First-principles data

[PET-OMat-S (machine-learned potential)] Al3B2As5 (space group R3m), +2.4% biaxial strain in the (10-10) plane (remark: without LO-TO splitting): ω_max(Γ) = 628 1/cm
[HSE06+D3] bismuth selenobromide (space group P6_3mc, no. 186), +0.75% biaxial strain in the (0001) plane (remark: without LO-TO splitting): ω_max(Γ) = 189 1/cm [experimental value: BiSeBr (Pnma): highest zone-centre phonon = 180 cm⁻¹ (film, Raman)]
[HSE12] cubic calcium ferrate(IV), on the lattice of SrFeO3 (remark: without LO-TO splitting): ω_max(Γ) = 555 1/cm
[GFN1-xTB (tight binding)] SnGe (space group Pmna, no. 53), -1% uniaxial strain along [010] (remark: without LO-TO splitting): ω_max(Γ) = 226 1/cm
[HSE12] RbNa2Sc3S6 (space group Cm) (remark: without LO-TO splitting): ω_max(Γ) = 359 1/cm
[r²SCAN] B2Al4AsSb5 (space group P3m1, no. 156), +6.75% shear strain between [0001] and [1-100] (remark: without LO-TO splitting): ω_max(Γ) = 544 1/cm
[HSE06] Cd4Zn3S6Se (space group R3m, no. 160), at 1 GPa (remark: without LO-TO splitting): ω_max(Γ) = 338 1/cm
[PET-MAD-S 1.6 (machine-learned potential)] Sn2GeSTe2 (space group P3m1, no. 156) (remark: without LO-TO splitting): ω_max(Γ) = 210 1/cm
[PBEsol] BaIn2TeSe3 (space group C2, no. 5), -1% biaxial strain in the (100) plane (remark: without LO-TO splitting): ω_max(Γ) = 226 1/cm
[AM05] lithium zinc nitride (space group F-43m, no. 216) (remark: without LO-TO splitting): ω_max(Γ) = 527 1/cm
[r²SCAN] Cd2HgSeTe2 (space group Cm, no. 8) (remark: without LO-TO splitting): ω_max(Γ) = 173 1/cm
[PET-OMat-S (machine-learned potential)] Nb3W2Mo (space group P2/m) (remark: without LO-TO splitting): ω_max(Γ) = 232 1/cm
[SevenNet-l3i5 (machine-learned potential)] Ta2IrAl3 (space group P6_3/mmc, no. 194) (remark: without LO-TO splitting): ω_max(Γ) = 596 1/cm
[rev-vdW-DF2] boron monosulfide (space group P-3m1, no. 164) (remark: without LO-TO splitting): ω_max(Γ) = 1030 1/cm [experimental value: BS (rhombohedral layered r-BS, R-3m): highest zone-centre phonon = 1041 cm⁻¹ (powder, Raman scattering)]
[PBEsol] 1T-palladium diselenide, +1% uniaxial strain along [0001] (remark: without LO-TO splitting): ω_max(Γ) = 226 1/cm [experimental value: unstrained PdSe2 (orthorhombic puckered pentagonal layered, Pbca): highest zone-centre phonon = 271.5 cm⁻¹ (300 K, Raman)]
[r²SCAN] ScCuCoGa (space group F-43m, no. 216), on the lattice of ScIrCoGa (remark: without LO-TO splitting): ω_max(Γ) = 285 1/cm
[r²SCAN] YScV2O8 (space group I-4), -0.75% biaxial strain in the (001) plane (remark: without LO-TO splitting): ω_max(Γ) = 848 1/cm
[r²SCAN+D3(BJ)] AgAlO2 (space group P63/mmc), +1.5% biaxial strain in the (11-20) plane, other dimensions held (remark: without LO-TO splitting): ω_max(Γ) = 790 1/cm [experimental value: unstrained AgAlO2 (3-layer polytype, R-3m): highest zone-centre phonon = 711 cm⁻¹ (powder, Raman)]
[PBEsol] normal spinel magnesium aluminate, -2% biaxial strain in the (110) plane (remark: without LO-TO splitting): ω_max(Γ) = 770 1/cm [experimental value: unstrained MgAl2O4 (cubic spinel, Fd-3m): highest zone-centre phonon = 782 cm⁻¹ (single crystal, Raman spectroscopy)]
[HSE06] RuRh2Zn (space group Cmmm, no. 65) (remark: without LO-TO splitting): ω_max(Γ) = 240 1/cm
[PET-OMat-S (machine-learned potential)] scheelite calcium tungstate, at 12 GPa (remark: without LO-TO splitting): ω_max(Γ) = 880 1/cm [experimental value: CaWO4 (scheelite, I41/a) at ambient pressure: highest zone-centre phonon = 912 cm⁻¹ (quoted from earlier observation)]
[rVV10] SnGe5P6 (space group Cm, no. 8), at 1.5 GPa (remark: without LO-TO splitting): ω_max(Γ) = 354 1/cm
[r²SCAN] RbSnH (space group Ama2), on the lattice of KSnH (remark: without LO-TO splitting): ω_max(Γ) = 1580 1/cm
[Stillinger-Weber (force field)] Cd3ZnSe3Te (space group Cm, no. 8), +1.5% uniaxial strain along [100] (remark: without LO-TO splitting): ω_max(Γ) = 297 1/cm
[r²SCAN] RbK5P2 (space group P3m1, no. 156), +1.5% biaxial strain in the (0001) plane (remark: without LO-TO splitting): ω_max(Γ) = 176 1/cm
[PBEsol] SrRuTeO6 (space group P312, no. 149), -0.8% uniaxial strain along [0001] (remark: without LO-TO splitting): ω_max(Γ) = 661 1/cm
[r²SCAN+D3(BJ)] BiSb3P4S4 (space group P1, no. 1) (remark: without LO-TO splitting): ω_max(Γ) = 471 1/cm
[HSE03] BeCu2Cl4 (space group I-42m, no. 121), at 4 GPa (remark: without LO-TO splitting): ω_max(Γ) = 572 1/cm
[CAM-B3LYP] Cs2Pb2I2Cl3Br (space group Amm2, no. 38), +1.8% shear strain between [100] and [001] (remark: without LO-TO splitting): ω_max(Γ) = 213 1/cm
[PBEsol] AgGaGeSeS3 (space group P1, no. 1), on the lattice of NaGaGeSeS3 (remark: without LO-TO splitting): ω_max(Γ) = 379 1/cm
[PBEsol] Na2TiSe3 (space group Imm2, no. 44), on the lattice of Ag2TiSe3 (remark: without LO-TO splitting): ω_max(Γ) = 396 1/cm
[PBEsol] Rb2Mg2PSb (space group P4mm, no. 99) (remark: without LO-TO splitting): ω_max(Γ) = 294 1/cm